DFT results

Crystal & Symmetry & Case & Theory & Remark & Result & observed \\
\hline
GaIn$_{2}$S$_{3}$ & Immm & - & RPBE & - & N(E) within ~0.2 eV of E$_{F}$ 0.313 states/eV per atom & - \\
Ca$_{2}$HfO$_{6}$Zr & Fm$\bar{3}$m & - & HSEsol & - & calculated bandgap 5.01 eV & - \\
O$_{4}$TiZr & Cmmm & under uniaxial strain of -1.5% in the [001] direction & MACE-MPA-0 (machine-learned potential) & - & E(ε) − E(0) 2.537 meV per atom; uniaxial stress (tension positive) -4.543 GPa & - \\
Ga$_{2}$In$_{2}$PSb$_{3}$ & R3m & - & revPBE & doubtful & N(E) within ~0.2 eV of E$_{F}$ 0.030 states/eV per atom & - \\
Co$_{4}$Fe$_{2}$MnNi$_{5}$ & Pmm2 & +1.6% equibiaxial strain in (001), other strain components zero & PBE & doubtful & E(ε) − E(0) 6.891 meV per atom & - \\
CaO$_{6}$SrZr$_{2}$ & P4/mmm & - & rigid-ion Morse (force field) & - & B$_{0}$ 184 GPa & - \\
Mg2SnSiO6 & R3 & -1.5% biaxial strain in the (0001) plane & rigid-ion Morse (force field) & - & E(ε) − E(0) 6.313 meV per atom; average in-plane normal stress (+ tensile, − compressive) -6.668 GPa & - \\
GaIn$_{3}$N$_{4}$ & Pm & +2.4% shear deformation between [010] and [100] & PBEsol & without LO-TO splitting & ω$_{max}$(Γ) 610 cm-1 & - \\
Li2AuGa & F-43m & - & r2SCAN & without LO-TO splitting & ω$_{max}$(Γ) 395 cm-1 & - \\
cubic K2SnCl6 & Fm-3m & - & PBEsol & - & average volume per atom 27.3 Å3/atom & volume 27.45 Å³/atom (diffraction) \\
rhombohedral BiFeO$_{3}$ & R3c & - & PBEsol & - & average volume per atom 12.1 Å3/atom & volume 12.36 Å³/atom (296 K, diffraction) \\
VSe & Cmcm & - & PBEsol & - & average volume per atom 16.7 Å3/atom & VSe (P63/mmc): volume 16.59 Å³/atom (diffraction) \\
Cd$_{2}$SSe$_{2}$Zn & Cm & - & PBEsol & - & calculated bandgap 0.65 eV & - \\
CoNi$_{3}$Si$_{4}$ & Pmc2$_{1}$ & +2.4% equibiaxial strain in (001), other strain components zero & PBE & doubtful & E(ε) − E(0) 14.37 meV per atom & - \\
Sr2YNi3O7 & Pmm2 & - & PBE+U & - & cell length a 3.764 angstrom; b 3.946 angstrom; unit-cell parameter c 11.32 angstrom & - \\
Pd$_{2}$Si & P$\bar{6}$2m & under biaxial strain of -3% in the (0001) plane & WC & - & N(E) within ~0.2 eV of E$_{F}$ 0.231 states/eV per atom; E(ε) − E(0) 12.83 meV per atom; average in-plane normal stress (+ tensile, − compressive) -5.078 GPa & - \\
Cu$_{4}$P$_{10}$Sn & R3m & - & PBE & - & ρ 4.050 g/cm³; ⟨d$_{NN}$⟩ 2.257 angstrom; cell length a 7.347 angstrom; unit-cell parameter c 17.96 angstrom; d$_{avg}$ (P site to first-shell neighbours) 2.218 angstrom & - \\
AlGaN$_{2}$ & P3m1 & P3m1 site ordering, fraction of unlike pairs = 25% & PBE & - & formation enthalpy -0.93 eV per atom & - \\
CuMnSeTe & R3m & - & PBEsol & not the ground state & N(E) within ~0.2 eV of E$_{F}$ 0.323 states/eV per atom; mean Fermi velocity ⟨v$_{F}$⟩ 6.113 10⁵ m/s; near-E$_{F}$ spin polarization 44.68 %; maximum local spin moment 3.822 Bohr magnetons & - \\
Na$_2$CoNiO$_4$ & P$\bar{3}$m1 & - & LDA & - & net magnetic moment μ 0.13 μB per atom & - \\
BaHf$_{2}$O$_{6}$Pb & P4/mmm & +1.8% shear deformation between [100] and [001] & PBEsol & doubtful & electron band mass 0.84 m_e & - \\
S$_{2}$Se$_{2}$VW & P$\bar{6}$m2 & - & PBE & - & N(E) within ~0.2 eV of E$_{F}$ 0.186 states/eV per atom; near-E$_{F}$ spin polarization -10.67 %; maximum local spin moment 1.156 Bohr magnetons & - \\
B2 YRh & Pm-3m & -2.25% uniaxial strain along [001], other dimensions held & revPBE & - & calculated bandgap 0.00 eV & - \\
MoSi$_{6}$TaZr & P2 & - & r²SCAN+rVV10 & - & calculated bandgap 0.00 eV & - \\
S$_{2}$W & P6$_{3}$/mmc & under biaxial strain of -1.5% in the (0001) plane & GW (G0W0 from PBE) & - & calculated bandgap 1.40 eV & unstrained S2W (2H, P63/mmc): band gap 1.35 eV (single crystal, 300 K, indirect, optical absorption) \\
CoLuSi$_{3}$ & Cmmm & - & PBE & - & average volume per atom 15.9 Å3/atom & - \\
GeIrRuSi & P4mm & - & LDA & - & N(E) within ~0.2 eV of E$_{F}$ 0.506 states/eV per atom; mean Fermi velocity ⟨v$_{F}$⟩ 4.686 10⁵ m/s & - \\
AlAs$_{6}$Ga$_{5}$ & P3m1 & - & GFN1-xTB (tight binding) & - & average volume per atom 23.7 Å3/atom & - \\
CsTiCl3 & P63/mmc & - & PBE & - & average volume per atom 28.6 Å3/atom & - \\
cubic CdF$_{2}$ & - & lattice parameters set to CaF$_{2}$ values & PBEsol & - & modulus of rigidity (Hill average) 28.09 GPa; Hill-averaged Young's modulus 76.83 GPa; second-order elastic constant C$_{11}$ 170.2 GPa; second-order elastic constant C$_{12}$ 59.93 GPa; second-order elastic constant C$_{44}$ 17.25 GPa & unstrained CdF2 (Fm-3m): shear modulus 33 GPa; unstrained CdF2 (fluorite, Fm-3m): C11 186 GPa (single crystal, 300 K, ultrasonic), C12 66.2 GPa (single crystal, 295 K), C44 21.75 GPa (single crystal, 300 K, ultrasonic) \\
LuAgS2 & I41/amd & +0.8% biaxial strain in the (100) plane & r2SCAN & - & electron band mass 0.29 m_e & - \\
BiCoZr & F$\bar{4}$3m & under biaxial strain of +4.5% in the (110) plane & LDA & - & harmonic mean of the directional hole effective masses 0.338 m_e & - \\